{"formula": "ordered ZrS₁.₅Te₀.₅", "sg": "P3m1, no. 156", "xc": "PBE+D3(BJ)", "cell length a [angstrom]": 3.595, "cell parameter along the c axis [angstrom]": 12.52, "mass per unit volume [g/cm^3]": 4.817, "mean nearest-neighbor separation [angstrom]": 2.625, "minimum first-shell coordination distance d_min of S [angstrom]": 2.517, "distance from S to its farthest first-shell neighbor [angstrom]": 2.596}
{"formula": "Hf₂SiN₄", "sg": "Fd3̄m, no. 227", "case": "+1% (111) biaxial strain", "xc": "DFT (r2SCAN)", "cell length a [angstrom]": 8.665, "mass per unit volume [g/cm^3]": 9.007, "mean nearest-neighbor separation [angstrom]": 1.936, "minimum first-shell coordination distance d_min of Hf [angstrom]": 2.187, "distance from Hf to its farthest first-shell neighbor [angstrom]": 2.190, "ε⊥ (normal to the (111) plane) [%]": -0.596}
{"formula": "Cu₂SiO₃", "sg": "Cmc2₁, no. 36", "xc": "DFT-PBE", "remark": "doubtful", "harmonic mean of the directional hole effective masses [m_e]": 2.109}
{"formula": "alpha-MnS", "sg": "Fm3̄m, no. 225", "xc": "DFT (LDA)", "remark": "not the ground state; without LO-TO splitting", "ω_max(Γ) [1/cm]": 280, "experimental value": "highest zone-centre phonon = 185 cm⁻¹ (rock salt, infrared reflectance)"}
{"formula": "V₄C₃N", "sg": "Pm3̄m, no. 221", "xc": "DFT-PBEsol", "lowest zone-centre optic mode frequency (negative when imaginary) [1/cm]": 219.7}
{"formula": "La₂YAlO₆", "sg": "P4/mmm, no. 123", "xc": "PET-OMat-S (machine-learned potential)", "cell volume per atom [Å³/atom]": 13.6}
{"formula": "C1b MnPtSb", "xc": "DFT-PBE", "cell volume per atom [Å³/atom]": 20.1, "experimental value": "volume = 19.86 Å³/atom (diffraction)"}
{"formula": "monoclinic wolframite ScNbO₄", "xc": "DFT-PBEsol", "lowest zone-centre optic mode frequency (negative when imaginary) [1/cm]": 137.4, "average high-frequency dielectric constant": 5.482, "isotropically averaged refractive index n(λ → ∞)": 2.341}
{"formula": "ordered Sn₀.₈₇₅Si₀.₁₂₅", "sg": "P3m1, no. 156", "case": "-0.75% (101̄0) biaxial strain", "xc": "DFT-PBEsol", "E_strain [meV per atom]": 1.024, "mean in-plane stress σ∥ (positive = tensile) [GPa]": -0.686}
{"formula": "ordered Hf₀.₇₅Ti₀.₂₅N", "sg": "R3̄m, no. 166", "case": "+1.6% (101̄0) biaxial strain", "xc": "DFT-PBE", "cell length a [angstrom]": 3.156, "cell parameter along the c axis [angstrom]": 31.37, "mass per unit volume [g/cm^3]": 11.62, "mean nearest-neighbor separation [angstrom]": 2.229, "minimum first-shell coordination distance d_min of Hf [angstrom]": 2.229, "distance from Hf to its farthest first-shell neighbor [angstrom]": 2.285}
{"formula": "HfTi3Si4", "sg": "Pm", "case": "Pm order with 30% unlike pairs", "xc": "DFT-PBEsol", "remark": "doubtful: it includes the strain energy of another functional's geometry", "energy relative to the P21/m ordering [meV per atom]": -4.244}
{"formula": "Rb₄SnO₄", "sg": "P1̄, no. 2", "xc": "HSE06@PBE", "calculated min. direct gap [eV]": 3.773}
{"formula": "TaHg₃", "sg": "Pm3̄m, no. 221", "xc": "SevenNet-0 (machine-learned potential)", "enthalpy of formation [eV/atom]": 0.45}
{"formula": "Li6BiSbO8", "sg": "P2", "xc": "MACE-MPA-0 (machine-learned potential)", "lowest zone-centre optic mode frequency (negative when imaginary) [1/cm]": 98.50}
{"formula": "rock-salt SrO", "sg": "Fm-3m", "case": "-2% uniaxial strain along [001]", "xc": "DFT-PBEsol", "E_strain [meV per atom]": 3.967, "applied uniaxial stress (σ > 0 for tension) [GPa]": -3.763}
{"formula": "Sr2N", "sg": "R-3m", "case": "+2.4% uniaxial strain along [0001]", "xc": "DFT-PBEsol", "lowest zone-centre optic mode frequency (negative when imaginary) [1/cm]": 99.91}
{"formula": "TaVO4", "sg": "Cmmm", "xc": "DFT-PBE", "mass per unit volume [g/cm^3]": 7.255, "mean nearest-neighbor separation [angstrom]": 2.003, "cell length a [angstrom]": 6.617, "b [angstrom]": 6.743, "cell parameter along the c axis [angstrom]": 3.035, "avg. NN distance at the V site (6 neighbors) [angstrom]": 2.022}
{"formula": "BaFe₂HfO₆", "sg": "P4/mmm, no. 123", "case": "lattice fixed to that of BaAl₂HfO₆", "xc": "hybrid DFT (HSE06)", "highest spin moment of any atom [μB]": 3.878}
{"formula": "InGa₃Al₄N₈", "sg": "Cm, no. 8", "case": "+1% uniaxial strain parallel to [001]", "xc": "DFT-PBEsol", "harmonic mean of the directional hole effective masses [m_e]": 0.752, "E_strain [meV per atom]": 0.936, "applied uniaxial stress (σ > 0 for tension) [GPa]": 2.749}
{"formula": "beta-Li₂TiO₃", "sg": "C2/c, no. 15", "xc": "RPBE", "remark": "doubtful: it includes the strain energy of another functional's geometry", "enthalpy of formation [eV/atom]": -2.51, "experimental value": "formation enthalpy = -1670 kJ/mol"}
{"formula": "Li₄AgBr₅", "sg": "I4/mmm, no. 139", "case": "pressure: 0.5 GPa", "xc": "DFT-PBE", "dilatation ΔV/V [%]": -1.687}
{"formula": "Co₆ZrNiGe₅", "sg": "P6̄m2, no. 187", "xc": "PET-OMat-S (machine-learned potential)", "enthalpy of formation [eV/atom]": -0.24}
{"formula": "LiPb₂O₆I", "sg": "Fm3̄m, no. 225", "case": "+3% (111) biaxial strain", "xc": "TPSS", "remark": "doubtful", "harmonic mean of the directional hole effective masses [m_e]": 1.737}
{"formula": "MgSnN₂", "sg": "R3m, no. 160", "xc": "hybrid DFT (HSE06)", "calculated min. direct gap [eV]": 0.731, "experimental value": "MgSnN2 (alloy, Fm-3m): band gap = 2.3 eV"}